DFT results

formula  symmetry  method  result  experiment
Tl3TaTe4  I-43m  GGA-PBE  net magnetic moment 0.00 μB/atom  -
NHS2F6  P1, no. 1  rev-vdW-DF2  density 2.17 g/cm³  -
NaV2HS2  P4/mmm, no. 123  r2SCAN+rVV10  formation energy -1.00 eV/atom  -
rhombohedral SnTe  -  r2SCAN+rVV10  density 6.40 g/cm³; energy above competing phases -124 meV/atom; cohesive energy 3.27 eV/atom  SnTe (Fm-3m): density = 6.44 g/cm³, cohesive energy = 568 kJ/mol (heats of formation)
K2Ag2F9  C2/m, no. 12  r²SCAN  volume 17.4 Å³/atom  -
ZrOsP  Pnma, no. 62  r²SCAN  net magnetic moment 0.00 μB/atom  -
SrTiNF3  Cmc21  r2SCAN+rVV10  formation energy -3.16 eV/atom  -
La2Mn7O10  I-4m2, no. 119  r2SCAN+U  density 5.17 g/cm³; energy above competing phases 37 meV/atom  -
K3Au3PbPo  R3m  r2SCAN+rVV10  density 7.67 g/cm³; energy above competing phases 122 meV/atom; cohesive energy 2.90 eV/atom  -
wurtzite-stannite Cu2CdGeS4  Pmn2_1, no. 31  GGA-PBE  volume 20.4 Å³/atom  volume = 19.85 Å³/atom (diffraction)
Na2Pd3H9  P-3m1  r²SCAN  volume 9.2 Å³/atom  -
Be3ONF  R3m, no. 160  r2SCAN+rVV10  volume 7.2 Å³/atom  -